r²SCAN+rVV10 predicts that RbSrBi [P63/mmc] has an E_form of -0.85 eV atom⁻¹. r²SCAN+rVV10 gives simple cubic Bi [Pm-3m] a V/N of 33.8 Å³ per atom. Experiment gives Bi (R-3m) a volume of 34.99 Å³/atom (4 K, diffraction). r2SCAN predicts that RhTeBr [Pnma] has a net spin moment of 0.00 μB per atom. r²SCAN+rVV10 predicts that CsIO2F2 [Pca21] has a dh of 8.1 pC/N, a minimum principal strain per unit electric field along the polar axis of -6.6 pC/N, a maximum shear piezoelectric coefficient of 19.6 pC/N and a max. thickness-shear k² of 6.7 %.